Calculated properties

PET-OMat-S (machine-learned potential) run on orthorhombic Ti2Rh4SiGe (space group Cmmm, orthorhombic), ε_biax = +1.5% in the (001) plane finished: average volume per atom = 14 Å³/atom
r²SCAN run on monoclinic MgZnHfTiN4 (space group P2/m, monoclinic) finished: average volume per atom = 10 Å³/atom
GGA-PBEsol run on rhombohedral ordered Ga0.5Al0.5N (space group R3m, rhombohedral) finished: average volume per atom = 11 Å³/atom
rev-vdW-DF2 run on orthorhombic VRuPtAu (space group Pmmm, orthorhombic), ε_biax = +3% in the (100) plane finished: average volume per atom = 15 Å³/atom
GGA-PBEsol run on hexagonal RbScO2 (space group P63/mmc, hexagonal), under an applied pressure of 6 GPa finished: average volume per atom = 14 Å³/atom; vs measured: RbScO2 (P63/mmc) at ambient pressure: volume 14.63 Å³/atom (diffraction)
r²SCAN run on trigonal Nb4Ti2Mo3 (space group P-3m1, trigonal) finished: average volume per atom = 17 Å³/atom
r²SCAN run on monoclinic InAlBSb3 (space group Cm, monoclinic) finished: average volume per atom = 27 Å³/atom
GGA-PBEsol run on Cu2In2Sb (space group P-3m1) finished: average volume per atom = 20 Å³/atom
GGA-PBEsol run on trigonal TiV3In2C2 (space group P3m1, trigonal) finished: average volume per atom = 13 Å³/atom
rev-vdW-DF2 run on rhombohedral In2Al2As3Sb (space group R3m, rhombohedral), under uniaxial strain of +2% in the [1-100] direction finished: average volume per atom = 28 Å³/atom
GGA-PBEsol run on rhombohedral BaSrAsI (space group R3m, rhombohedral), ε_biax = +0.8% in the (11-20) plane finished: average volume per atom = 38 Å³/atom
HSE06 run on monoclinic Y4PNS2 (space group P2/m, monoclinic) finished: average volume per atom = 20 Å³/atom
r²SCAN run on tetragonal La5YAu4Ag2 (space group I4mm, tetragonal) finished: average volume per atom = 27 Å³/atom
WC run on tetragonal Al3P2Sb (space group I-4m2, tetragonal) finished: average volume per atom = 23 Å³/atom
r²SCAN run on orthorhombic Li2CdGeSe2Te2 (space group Fmm2, orthorhombic), ε_biax = -1% in the (010) plane finished: average volume per atom = 27 Å³/atom
SOGGA run on rock-salt CaO finished: average volume per atom = 14 Å³/atom; vs measured: volume 13.97 Å³/atom (293 K, diffraction)
r²SCAN run on cubic SrMg2Y (space group Fm-3m, cubic) finished: average volume per atom = 32 Å³/atom
r²SCAN run on cristobalite-type BPO4 (space group I-4), at 4 GPa finished: average volume per atom = 10 Å³/atom; vs measured: BPO4 (I-4) at ambient pressure: volume 10.38 Å³/atom (diffraction)
r²SCAN run on triclinic NbWRuNi (space group P-1, triclinic) finished: average volume per atom = 14 Å³/atom
B1WC run on Pb3HgS2Te2 (space group P3m1) finished: average volume per atom = 35 Å³/atom
r²SCAN+rVV10 run on rhombohedral Ga3AlN2Sb2 (space group R3m, rhombohedral) finished: average volume per atom = 19 Å³/atom
GGA-PBEsol run on trigonal InAl5P4As2 (space group P3m1, trigonal) finished: average volume per atom = 22 Å³/atom
Stillinger-Weber (force field) run on rhombohedral CdZn4S2Te3 (space group R3m, rhombohedral), ε_biax = -0.8% in the (10-10) plane finished: average volume per atom = 26 Å³/atom
LAK run on cubic Ir4N (space group Pm-3m, cubic) finished: average volume per atom = 14 Å³/atom